Calculated properties

Compound	Space group	Case	Theory	Remark	Result	measured
TiSn2S3Se3	P3m1	-2.25% (0001) biaxial strain, out-of-plane dimension fixed	r2SCAN meta-GGA	-	computed VBM–CBM gap 0.2 eV	-
T1-phase sodium niobium oxide	-	-3% (001) biaxial strain	SevenNet-0 (machine-learned potential)	-	E(ε) − E(0) 17.53 meV atom⁻¹; direction-averaged in-plane stress σip (positive for tension) -7.722 GPa	-
WMoTe4 (tungsten molybdenum telluride)	P-6m2	-	rVV10	-	Voigt–Reuss–Hill shear modulus 27.67 GPa; E_VRH 67.59 GPa; second-order elastic constant C11 117.2 GPa; second-order elastic constant C12 28.79 GPa; second-order elastic constant C13 14.22 GPa	-
Al5PAs4	Cm	constrained to the Ga5PAs4 lattice	DFT (PBEsol)	-	computed direct gap Eg,dir 2.030 eV	-
BiBr3	P6322	-1.5% biaxial strain in the (0001) plane	rev-vdW-DF2	-	V/N 34 Å³/atom	unstrained BiBr3 (C2/m): volume 36.37 Å³/atom (diffraction)
HfSi2O6	C222	-	DFT (PBE)	doubtful	hole conductivity effective mass (directional harmonic mean) 2.049 mₑ	-
wurtzite ZnS	P63mc	-	HSE06@PBE	-	computed VBM–CBM gap 3.5 eV	band gap 3.91 eV (2H, 2 K, gap at Gamma)
intermetallic Co2NiCu	Imm2	[100]–[010] shear strain: +3.6%	MACE-MPA-0 (machine-learned potential)	-	E(ε) − E(0) 2.876 meV atom⁻¹; shearing stress 2.278 GPa	-
Bi2ScAlO6	P4/mmm	at 8 GPa	TPSS	doubtful	hole conductivity effective mass (directional harmonic mean) 1.383 mₑ	-
intermetallic Sn4CuAu3	P-3m1	+2% (0001) biaxial strain, out-of-plane dimension fixed	DFT (PBE)	-	mean nearest-neighbour (NN) spacing 2.788 Å; minimum first-shell distance around Sn 2.846 Å; maximum first-shell Sn–neighbour separation r_max 2.951 Å	-
Au	Fm-3m	-	DFT (PBE)	-	V/N 18 Å³/atom	volume 16.96 Å³/atom (diffraction)
ZrPtS4 (zirconium platinum sulfide)	P2/m	+1.6% (100) biaxial strain, out-of-plane dimension fixed	HSE06 hybrid DFT	-	computed VBM–CBM gap 1.3 eV	-
Pb2CaTa3O9 (lead calcium tantalum oxide)	P4/mmm	-	DFT (PBEsol)	-	electronic density of states near the Fermi level (within about 0.4 eV) 0.351 states/eV per atom	-
MgSiN2 (magnesium silicon nitride)	R3m	-	HSE06@PBE	-	computed VBM–CBM gap 3.0 eV	MgSiN2 (Pna21): band gap 5.6 eV (X-ray emission and absorption)
YScGaN3	P3m1	-	HSE06 hybrid DFT	-	computed VBM–CBM gap 1.8 eV	-
t-hafnium dioxide	-	+1.5% (001) biaxial strain, out-of-plane dimension fixed	GW (G0W0 from LDA)	-	computed direct gap Eg,dir 6.376 eV	unstrained HfO2 (phase not stated): smallest direct gap 5.9 eV
beta-titanium	-	-	DFT (PBE)	-	V/N 17 Å³/atom	volume 17.68 Å³/atom (298 K, diffraction)
intermetallic TaNbCo6	P-6m2	-	r2SCAN meta-GGA	-	electronic density of states near the Fermi level (within about 0.2 eV) 0.812 states/eV per atom	-
HgBe3S2Se2	Pmm2	-1% (010) biaxial strain	r2SCAN+SOC	doubtful	hole conductivity effective mass (directional harmonic mean) 0.676 mₑ	-
SnPtS2Se2	P-3m1	-	HSE06@PBE	-	computed VBM–CBM gap 0.8 eV	-
Y3Si6N11	P4bm	external pressure of 4.5 GPa	GFN1-xTB (tight binding)	-	computed direct gap Eg,dir 0.552 eV	-
intermetallic HfZr	R-3m	-	DFT-LDA	-	electronic density of states near the Fermi level (within about 0.2 eV) 1.377 states/eV per atom; average Fermi velocity 4.997 10⁵ m/s; relative energy E_rel (reference: P-6m2 structure) 45.42 meV atom⁻¹	-
La2ScTiO6 (lanthanum scandium titanium oxide)	P4/mmm	-	MACE-MPA-0 (machine-learned potential)	-	formation energy from the elements -3.4 eV per atom	-
Na2Ni2CS	P4mm	+2% (001) biaxial strain	DFT (PBEsol)	-	unit-cell parameter a 3.624 Å; unit-cell edge length c 7.910 Å; theoretical density 3.315 g/cc; mean nearest-neighbour (NN) spacing 2.298 Å; minimum first-shell distance around S 2.326 Å; maximum first-shell S–neighbour separation r_max 2.326 Å	-